With HSE06, we obtain for MoBSe₃ [P-3m1, #164] a calculated band gap of 1.5 eV.
Calculations on Ba2BiRhO5 [Ima2] with HSE06 yield a calculated band gap of 0.7 eV.
With HSE06, we obtain for CaSnF₆ [P4₂/mcm, #132] a calculated band gap of 7.5 eV.
With DD-r²SCANH with spin-orbit coupling, we obtain for Bi8Ga14TiRuO36 [P2] a calculated band gap of 2.7 eV.
With HSE06, we obtain for Na₄AgCl₆ [Cc, #9] a calculated band gap of 1.5 eV.
With HSE06, we obtain for Be₃GeTe₅ [P1, #1] a calculated band gap of 1.1 eV.
Calculations on Ba3Sn2As4 [P21/c] with HSE06 yield a calculated band gap of 1.3 eV.
With HSE06+D3, we obtain for Cs2S [P63/mmc] a calculated band gap of 3.0 eV.
With HSE06, we obtain for KYS2 [R-3m] a calculated band gap of 3.3 eV. Experimentally, KYS2 (R-3m) has a band gap of 4.01 eV (doped, band edge in photoluminescence excitation).
With HSE06, we obtain for NaAgZnGeO4 [I-4] a calculated band gap of 2.5 eV.
With HSE06, we obtain for Tl₃InZr₂O₁₀ [P-1, #2] a calculated band gap of 2.3 eV.
Calculations on 15R-silicon carbide with HSE06 yield a calculated band gap of 2.9 eV. Experimentally, it has a band gap of 3.0 eV (15R, indirect).